Computed values

Q: What does HISS give for Ni6GaZr (P4/mmm)?
A: The cell volume per atom is 12 Å³/atom.

Experimentally, SO2 (phase not stated) has a density of 1.9 g/cm³.
Q: What does rev-vdW-DF2 give for SO2 (P1)?
A: The cell parameter a is 3.883 Å, the length of lattice vector b is 4.928 Å, the length of lattice vector c is 6.010 Å, the crystal density is 1.993 g/cm^3 and the average nearest-neighbor distance ⟨dNN⟩ is 1.452 Å.

Experimentally, NbTe2 (P-3m1) has a = 3.66 Å (nanostructure). Experimentally, unstrained NbTe2 (C2/m) has a density of 7.6 g/cm³.
Task: estimate the r²SCAN+D3(BJ) result for 1T-NbTe2 (P-3m1) (-2.4% uniaxial strain along [11-20]).
Answer: cell parameter a 3.680 Å, length of lattice vector c 6.915 Å, crystal density 7.235 g/cm^3, average nearest-neighbor distance ⟨dNN⟩ 2.786 Å, d_min(Nb–first shell) 2.786 Å and largest Nb–ligand distance in the first coordination shell 2.800 Å

Q: What does HISS+SOC give for AuNiAg2 (P4/mmm) (at 4.5 GPa)?
A: The computed Eg is 0.0 eV.

Q: What does rev-vdW-DF2 give for RbCdInI4Br2 (C2)?
A: The computed Eg is 1.9 eV.

Q: What does AM05 give for Sc4AsTeSeS (Imma) (Imma order with 100% unlike pairs) (remark: doubtful: it includes the strain energy of another functional's geometry)?
A: The heat of formation is -1.6 eV/atom.

Q: What does DFT (LDA) give for VTaGe (I4/mmm)?
A: The computed Eg is 0.0 eV.

Q: What does PET-OMat-S (machine-learned potential) give for Ni2Co2Ir (C2/m)?
A: The bulk modulus is 184 GPa.

Q: What does DFT-PBEsol give for SrBa3Ti4O12 (Amm2)?
A: The cell volume per atom is 13 Å³/atom.

Task: estimate the DFT-HSE06 result for VGe2 (I4/mmm).
Answer: bulk modulus 155 GPa

Q: What does DFT-HSE06 give for TiCdO3 (Pnma) (-1.6% uniaxial strain along [001])?
A: The photon energy at which the absorption coefficient reaches 10 μm⁻¹ is 4.084 eV, the optical reflectivity at a wavelength of 589 nm is 17.47 %, the n at 589 nm is 2.436, the extinction coefficient at 589 nm is 0.000, the n at 193 nm is 1.753 and the extinction coefficient at 193 nm is 1.138.

Task: estimate the PET-OMAD-S (machine-learned potential) result for AlLiSe2 (I-42d) (-2.4% uniaxial strain along [100]).
Answer: E(ε) − E(0) 1.340 meV per atom and axial stress under uniaxial loading (tensile positive) -0.755 GPa

Task: estimate the DFT-HSE06 result for NiTi (P-3) (+3.38% shear strain between [0001] and [1-100]).
Answer: average DOS within approximately ±0.4 eV of the Fermi level 0.719 states/eV per atom

Q: What does DFT (LDA) give for Al2CS (R-3m)?
A: The average DOS within approximately ±0.2 eV of the Fermi level is 0.057 states/eV per atom.

Q: What does DFT-r2SCAN give for Li2SnSe2Te (Cmc21) (at 0.5 GPa)?
A: The computed minimum vertical band gap is 2.119 eV.

Q: What does DFT-r2SCAN give for Sr2Pd4As3Pb (P-4m2) (-2.25% biaxial strain in the (110) plane)?
A: The average DOS within approximately ±0.2 eV of the Fermi level is 0.513 states/eV per atom and the mean in-plane stress (negative in compression) is -2.523 GPa.

Task: estimate the PET-OMat-S (machine-learned potential) result for Al5IrTa2 (C2/m).
Answer: cell volume per atom 16 Å³/atom

Task: estimate the DFT-PBEsol result for Ta2Se3 (P21/m) (-1.5% biaxial strain in the (001) plane).
Answer: cell volume per atom 19 Å³/atom

Q: What does vdW-DF-cx give for Pt2Se3 (R-3m)?
A: The cell volume per atom is 20 Å³/atom.

Q: What does DFT-r2SCAN give for CdRb2SiTe4 (I-42m)?
A: The crystal density is 4.739 g/cm^3, the average nearest-neighbor distance ⟨dNN⟩ is 2.865 Å, the cell parameter a is 8.884 Å, the length of lattice vector c is 7.296 Å and the avg. NN distance at the Si site (4 neighbors) is 2.550 Å.

Q: What does rVV10 give for ZrTi2Se2Te4 (P3m1)?
A: The heat of formation is -0.7 eV/atom.

Q: What does DFT-PBEsol give for Ba4TiRuO8 (Cmmm)?
A: The cell volume per atom is 15 Å³/atom.

Q: What does MACE-MPA-0 (machine-learned potential) give for InGa2B2As5 (Imm2) (remark: without LO-TO splitting)?
A: The highest-frequency Γ mode without LO–TO splitting is 433 cm⁻¹.

As measured, unstrained CuScO2 (phase not stated) has an optical gap of 3.3 eV.
Q: What does LDA (VWN) give for hexagonal delafossite CuScO2 (+1.5% uniaxial strain along [0001])?
A: The computed Eg is 2.3 eV.